Calculated properties

pyrochlore Lu2V2O7 (Fd-3m), +1.2% uniaxial strain along [110] by MACE-MPA-0 (machine-learned potential) (remark: without LO-TO splitting) => ω_max(Γ) 649 cm^-1
Pb3SrO4 (Pm-3m) by DFT-LDA => calculated electronic band gap 0.00 eV
ScZr₄Cd (Cmmm) by HSEsol (remark: doubtful: it relaxed to a cell whose proportions differ from the given one's by over 8%) => average volume per atom 22.5 Å³ per atom
Ga5Sb2As3 (I-4m2) by r²SCAN => average volume per atom 25.1 Å³ per atom
TiSeTe (P6₃mc) by r2SCAN+rVV10 => density of states within about 0.2 eV of the Fermi energy 0.389 states/eV per atom
Zn₄SSe₂Te (Pmm2) by r²SCAN => calculated electronic band gap 1.48 eV
ordered Sn₀.₃₇₅Ge₀.₆₂₅ (P4̄m2), -1.5% equibiaxial strain in (110) by HSE => average volume per atom 26.8 Å³ per atom
Sc₄Sb₃Se (Pm3̄m), keeping the Sc₄As₃Se lattice by r2SCAN+SOC => density of states within about 0.2 eV of the Fermi energy 0.239 states/eV per atom
LiInS₂ (I4/mcm) by GGA-PBEsol => wavenumber of the lowest-lying optical phonon at the Brillouin zone centre (negative if imaginary) -153.4 cm^-1, ⟨ε_∞⟩ 6.794, zero-frequency electronic refractive index (directional average) 2.607 [experiment: LiInS2 (Pna21): refractive index 2.2455 (single crystal, at 600 nm, middle principal value, as-grown)]
KLaIn₂I₆ (R3) by GGA-PBEsol (remark: doubtful) => electron band mass 7.97 m₀
Ga5Al2P3Sb4 (R3m) by r²SCAN => average volume per atom 25.1 Å³ per atom
Pt₅Au (P4/mmm) by HSE => E_f 0.01 eV per atom
TiPtAuAg (I4̄m2) by GGA-PBEsol => wavenumber of the lowest-lying optical phonon at the Brillouin zone centre (negative if imaginary) 96.74 cm^-1, basal-plane ρ_e-ph at room temperature 46.81 μΩ-cm, phonon contribution to the c-axis resistivity at room temperature 101.8 μΩ-cm, electron-phonon coupling constant λ 0.315, electronic mean free path at room temperature 8.606 nm
wurtzite ZnSe (P6₃mc) by PET-MAD-S 1.6+D3(BJ) (machine-learned potential) => average volume per atom 22.4 Å³ per atom [experiment: volume 22.39 Å³/atom (diffraction)]
Ga₂S₅ (C2/m) by r2SCAN+rVV10 => electron band mass 0.34 m₀
W2P3 (P63/mmc) by rVV10 => average volume per atom 16.8 Å³ per atom
Na₂SrPbI₆ (R3) by DSH => calculated electronic band gap 5.13 eV
ordered InAs₀.₈Sb₀.₂ (R3m) by GGA-PBEsol (remark: without LO-TO splitting) => ω_max(Γ) 216 cm^-1
SrBi₂S₄ (Cmcm) by r²SCAN (remark: doubtful) => harmonic mean of the directional hole effective masses 0.402 m₀
NiY₂SiO₆ (R3̄) by PBEsol+U => magnetic moment 0.20 μB per atom
MgZr₂Al (I4/mmm) by r2SCAN+SOC => density of states within about 0.2 eV of the Fermi energy 0.899 states/eV per atom, avg. Fermi velocity v_F 3.623 10⁵ m/s
NiAs-type AlAs, -2.4% equibiaxial strain in (0001) by r²SCAN => a-axis lattice constant 3.671 Å, unit-cell parameter c 6.012 Å, density 4.824 g/cm^3, nearest-neighbor distance averaged over all atoms 2.598 Å, minimum first-shell distance around Al 2.598 Å, d_max from Al to its first coordination shell 2.598 Å [experiment: unstrained AlAs (phase not stated): density 3760 kg/m³ (4 K)]
Ba2As (I4/mmm) by HSE03 => density of states within about 0.2 eV of the Fermi energy 0.435 states/eV per atom
Co₂AlSi₂ (P3̄m1), +0.75% equibiaxial strain in (101̄0) by GGA-PBEsol => wavenumber of the lowest-lying optical phonon at the Brillouin zone centre (negative if imaginary) 208.8 cm^-1